First-principles data

AgIn3Sn2 [Cmmm, orthorhombic] by r²SCAN → lightness in the CIE L*a*b* color space 95, CIELAB a* (+ red, − green) 0.00, CIELAB b* 0.00, CIELAB chroma 0.00
EuZn [Pm-3m, cubic] by r²SCAN → N(EF) 0.72 per eV per atom
Zr2Cu [C2/m, monoclinic] by r²SCAN → atomic volume 19.5 Å³/atom [experiment: Zr2Cu (I4/mmm): volume = 19.33 Å³/atom (diffraction)]
PdPtCuGa [F-43m] by r²SCAN → E_form -0.50 eV per atom
Te3Se [Pmmn, orthorhombic] by r2SCAN+rVV10 → average Bader volume of Te 31.0 Å3, average Bader volume of Se 28.3 Å3
SrCa2LaTe4 [P2/m, monoclinic] by r2SCAN+rVV10 → electronic density of states N(EF) with SO coupling 0.30 per eV per atom
BaAuGa2 [R-3m] by r²SCAN → maximum ρλ over the transport axes 23.2 ×10⁻¹⁶ Ω m²
Zr2Cr2Ge2C [C2/m] by r²SCAN → Cr–C nearest-neighbor distance 1.91 Å, Cr–Ge nearest-neighbor distance 2.42 Å, Zr–C nearest-neighbor distance 2.42 Å
Ba2Mg2MnF10 [C2/m, monoclinic] by r2SCAN+U → effective electron mass at 2° to the ab-plane normal 0.56 mₑ, conduction-band effective mass along b 0.57 mₑ, electron effective mass me* at 2° from a 0.60 mₑ
UO2(H2PO2)2·H2O [P2_1/c, monoclinic] by r2SCAN+rVV10 → electric field gradient (EFG) Vzz at uranium nuclei 101 ×10²¹ V/m², EFG asymmetry parameter η at the U site 0.24
Li2CeAs2 [P-3m1, trigonal] by r²SCAN → electron effective mass for density of states calculations 19 mₑ, 300 K effective density of conduction-band states NC 2.2e+21 cm⁻³, energy difference between the first and second conduction bands 0.04 eV, hole effective mass 1.5 mₑ, hole DOS effective mass 5.9 mₑ, valence-band effective DOS at 300 K 3.6e+20 cm⁻³
K3TlIn2Cl6 [C2/m, monoclinic] by r2SCAN+rVV10 → average Bader volume of K 21.1 Å3, average Bader volume of Tl 32.4 Å3, average Bader volume of In 31.5 Å3, average Bader volume of Cl 35.9 Å3
HfRh3B [Pm-3m, cubic] by r²SCAN → total solar absorptance of an opaque surface 47 %, T_vis of a 10 nm film 28 %, average imaginary part of the interband relative permittivity (800–2500 nm) 26
K2MgSiO4 [Pca2_1, orthorhombic] by r²SCAN → distance to the convex hull 0.0 meV/atom, energy of cohesion 5.10 eV per atom, density ρ 2.78 g/cm³
ScZr2AlN [P4/mmm, tetragonal] by r²SCAN → ratio of absorption cross-section to particle volume for a small sphere suspended in water at wavelengths of 400 to 700 nm 11 μm²/μm³, ratio of absorption cross-section to particle volume for a small sphere suspended in water at wavelengths of 700 to 1350 nm 6.2 μm²/μm³
Sm3Os [Pnma, orthorhombic] by r²SCAN → average imaginary part of the interband relative permittivity (800–2500 nm) 42